First-principles data

formula  symmetry  case  functional  theoretical band-gap energy [eV]  expt.
CaF2(001) slab  Pnma, No. 62  thickness t = 13.9 Å  PBE0@PBE  9.19  bulk CaF2 (Fm-3m): band gap 12.6 eV
Hf2TiS6  P-1  -  hybrid DFT (HSE06)  1.29  -
SnHfO4(001) slab  P2_1/c, No. 14  thickness t = 10.7 Å  PBE0@PBE  4.90  -
SnHfSiGeO8  Imm2, No. 44  -  PW91  2.03  -
spinel WNa2O4  -  -  HSE06@PBE  6.73  -
Ni2Pt2MoTi(010) slab  Cm, No. 8  thickness t = 8.2 Å  DFT (r2SCAN)  0.00  -
B4As2BiSb  P-42m  -  HSE03  1.03  -
SnSb2Te4  R-3m, No. 166  two-dimensional crystal, 1 monolayer  hybrid DFT (HSE06)  0.82  -
Cu2AgLi2Cl5  C2/m, No. 12  -  DFT (PBEsol)  1.07  -
NbVN2  P-6  -  LAK  0.00  -
wurtzite AlSb  P63mc  (11-20) surface, 10.9 Å film  PBE0@PBE  2.24  bulk AlSb (zincblende, F-43m): band gap 1.62 eV
Si3H  -  two-dimensional crystal  DFT (PBE)  1.15  -
AlAs  -  (110)-cut slab, ~10 Å thick, outermost As replaced by P  HSE06+D3(BJ)  1.46  -
Zr3SnS8  P-3m1  sheet, 1 layer  WC  0.00  -
Pb3As2O8  C2, No. 5  -  HSE06@PBE  4.59  -
BP  P-6m2  sheet, 1 layer  HSE06@PBE  1.38  bulk BP (zinc blende, F-43m): band gap 2.0 eV
MoZrHf2Se4Te4  -  two-dimensional crystal  hybrid DFT (HSE06)  0.00  -
ferroelectric NbLiO3(11-20) slab  -  thickness t = 7.8 Å  HSE06@PBE  4.91  bulk NbLiO3 (R3c): band gap 4.0 eV (approximate value)
ordered Zr0.5Ti0.5NCl  Pmm2, No. 25  -  PBE+rVV10L  1.01  -
NbLu3O7  Cmcm, No. 63  -  mBJ  3.50  NbLu3O7 (alloy, Fm-3m): band gap 3.8 eV (absorption edge in optical transmission)
PbGePBr  Pmn2_1, No. 31  -  hybrid DFT (HSE06)  0.92  -
ordered Mg0.25Zn0.75O  Amm2, No. 38  -  HSE06@PBE  2.99  Mg0.25Zn0.75O (alloy, wurtzite, P63mc): band gap 3.8 eV (film, 300 K, optical absorption)
wurtzite GaAs(11-20) slab  -  thickness t = 12.0 Å  HSE06@PBE  1.73  bulk GaAs (F-43m): band gap 1.35 eV (direct)
BiSb3Se2Te4  Cm, No. 8  two-dimensional crystal, 1 monolayer  PBE+D3(BJ)  0.70  -
TaNbCN  Pmm2  -  DFT (PBEsol)  0.00  -
InAl2P2As  P3m1  (11-20) surface, 6.0 Å film  HSEsol  1.07  -
rhombohedral Bi2Se3  R-3m, No. 166  two-dimensional crystal, 2 monolayers  PBE+D3(BJ)  0.51  Bi2Se3 (tetradymite-type layered, R-3m): optical gap 0.82 eV (few layers, film, 2 layers, optical absorption)
ordered MoSeS0.5Te0.5  -  two-dimensional crystal  DFT (PBEsol)  1.50  -
Bi2O2Se(101) slab  I4/mmm, No. 139  thickness t = 3.7 Å  DFT-LDA  1.60  -
Al3Ga3InYN8  Pm, No. 6  -  HSE06@PBE  3.12  -
wurtzite CdSe  P63mc  -  hybrid DFT (HSE06)  1.64  band gap 1.8 eV (hexagonal)
SrCd2Sb2  P-3m1  (11-20) surface, 4.7 Å film  DFT (r2SCAN)  1.54  -